Computed values

| crystal | space group | case | method | remark | result | measured |
|---|---|---|---|---|---|---|
| Hf4 S9 Se1 Zr1 | P3m1, no. 156 | Hf_i^{0} defect, calculated in a cell of 60 atoms | PBEsol | - | maximum spin magnetic moment on a single atom 0.000 μB | - |
| Ta3W2Fe intermetallic | P4/mmm, no. 123 | V_Fe^{0} defect, calculated in a cell of 24 atoms | PBEsol | - | DOS near E_F (about ±0.4 eV) 0.700 states/eV per atom; spin polarization P close to the Fermi level 3.97 %; total spin moment per cell 0.934 μB; maximum spin magnetic moment on a single atom 0.854 μB | - |
| TaCo2In intermetallic | Fm-3m, no. 225 | - | mBEEF | - | DOS near E_F (about ±0.2 eV) 0.245 states/eV per atom; Fermi-surface average of v_F 4.446 10⁵ m/s; spin polarization P close to the Fermi level 64.01 %; maximum spin magnetic moment on a single atom 1.200 μB | - |
| CrBr2 | P42/mnm | (001) surface, 9.4 Å film | PBEsol+U | - | maximum spin magnetic moment on a single atom 3.696 μB | - |
| LiO2Cl | P42/ncm | sheet, 1 layer | r2SCAN+D3(BJ) | - | energy of cleavage 0.33 J m-2 | - |
| SrZrPt2 intermetallic | P4/mmm, no. 123 | (1 1 0) surface, d_slab = 9.6 Å | HSE06 | - | calculated energy gap 0.00 eV | - |
| Y15PbN16 (yttrium lead nitride) | Im-3m, no. 229 | - | MS0 | doubtful | maximum spin magnetic moment on a single atom 0.172 μB | - |
| gamma-H4NBr | - | 2D form, 1 monolayer | HSE06+D3 | - | m_e* 0.55 m₀ | - |
| BaScIrO6 (barium scandium iridium oxide) | P312, no. 149 | (11-20) surface, d_slab = 8.0 Å | HSE06 | doubtful: it includes the strain energy of another functional's geometry | surface energy per unit area 0.49 J m-2 | - |
| Zr2ZnAl | I4/mmm | (100) surface, 4.3 Å film | PBEsol | - | surface energy per unit area 1.73 J m-2 | - |
| LaIrGe2 (lanthanum iridium germanide) | Cmcm, no. 63 | (0 0 1) surface, d_slab = 4.4 Å | r2SCAN | - | work function 3.82 eV | - |
| As2 In6 N3 P1 | Cm, no. 8 | O_N defect (site 2 of 3), on 1 of 9 sublattice sites | LDA | doubtful: it includes the strain energy of another functional's geometry | ΔE_sub -2.46 eV | - |
| TaW2MoGe8 (tantalum tungsten molybdenum germanide) | Pm, no. 6 | V_Ge^{0} defect (site 5 of 8), 24-atom cell, μ_i = μ_i(pure element) | AM05 | doubtful: it includes the strain energy of another functional's geometry | energy of formation 2.05 eV | - |
| Ba1 Ir1 O6 Sb1(11-20) | P312, no. 149 | d_slab = 8.0 Å | PBEsol | - | surface energy per unit area 0.85 J m-2 | - |
| RbUO3 (rubidium uranium oxide) | Pm-3m, no. 221 | - | LDA | - | maximum spin magnetic moment on a single atom 0.950 μB | ordered moment = 0.2 μB (for U, roughly, at a low temperature, by neutron diffraction, on a powder) |
| Ir3RhIn4 | I4/mmm | neutral N interstitial, 32-atom cell, from the pure elements | r2SCAN | - | energy of formation 3.30 eV | - |